Formula & Symmetry & Case & Method & Remark & Formation enthalpy [eV atom⁻¹] & experiment \\
\hline
MoPI & P63mc & sheet, 1 layer thick & PET-OMat-S (machine-learned potential) & doubtful: it includes the strain energy of another functional's geometry & 0.01 & - \\
CuCrBr4 & P2/m & sheet, 1 layer thick & r²SCAN+rVV10 & - & -0.91 & - \\
Mg2Cd2SeTe3 & Cm & - & PET-OMAD-S (machine-learned potential) & - & -0.66 & - \\
CuInSe2 & P3m1 & - & PET-MAD-S 1.6 (machine-learned potential) & - & -0.49 & CuInSe2 (I-42d): formation enthalpy = -200 kJ/mol \\
CuGaW2O8 & C2/c & - & DFT-PBEsol & - & -1.89 & - \\
CuCo2S4 & Fd-3m & - & PET-OMat-S (machine-learned potential) & - & -0.43 & - \\
Ga3AlO6 & Cm & - & WC & doubtful: it includes the strain energy of another functional's geometry & -2.15 & - \\
PbGe3STe3 & Pm & - & rev-vdW-DF2 & - & -0.17 & - \\
HfTiO4 & I41md & - & DFT-PBEsol & - & -3.37 & HfTiO4 (orthorhombic alpha-PbO2 type, disordered, Pbcn): formation enthalpy = -2034 kJ/mol (powder, 298 K, oxide-melt solution calorimetry with tabulated oxide enthalpies) \\
TaW3Mo2 & Amm2 & - & SevenNet-0 (machine-learned potential) & - & -0.14 & - \\
tetragonal rutile VO2 & - & - & DFT-PBE & doubtful: it includes the strain energy of another functional's geometry & -2.28 & formation enthalpy = -713 kJ/mol, or -2.46 eV/atom (tetragonal) \\
Ti2Sn2S5Se3 & Pm & - & DFT (LDA) & doubtful: it includes the strain energy of another functional's geometry & -0.81 & - \\
Bi2O2Se & I4/mmm & - & DFT (LDA) & - & -1.19 & formation enthalpy = -437.7 kJ/mol (298 K, temperature dependence of measured decomposition pressure) \\
YLuSi2O7 & C2 & - & SevenNet-l3i5 (machine-learned potential) & - & -3.25 & - \\
Rb2KCrF6 & Fm-3m & - & PW91 & doubtful: it includes the strain energy of another functional's geometry & -3.02 & - \\
MgSc2Al & Fm-3m & - & SevenNet-l3i5 (machine-learned potential) & - & -0.27 & - \\
Sb2STe2 & C2/m & - & PBE+D3(BJ) & doubtful: it relaxed to a cell whose proportions differ from the given one's by over 8% & -0.18 & - \\
Li4ZnCd3As4 & P-43m & - & PET-OMAD-S (machine-learned potential) & - & -0.47 & - \\
TiPtSe2Te2 & Cm & - & r²SCAN+D3(BJ) & - & -0.75 & - \\
α-Al2O3 & R-3c & - & DFT-PBE & doubtful: it includes the strain energy of another functional's geometry & -2.93 & formation enthalpy = -1675.7 kJ/mol (α) \\
Co4HfZrSi4 & Cmmm & - & DFT (LDA) & doubtful: it includes the strain energy of another functional's geometry & -0.87 & - \\
Ag4Cu4ZnCd3 & Pmm2 & - & PET-OMAD-S (machine-learned potential) & - & 0.08 & - \\
high tridymite (SiO2) & - & - & DFT (LDA) & - & -2.95 & SiO2 (α-quartz, P3121): formation enthalpy = -911 kJ/mol (298 K) \\
Pb2CdHg3Se2Te4 & Cm & - & DFT-r2SCAN & - & -0.34 & - \\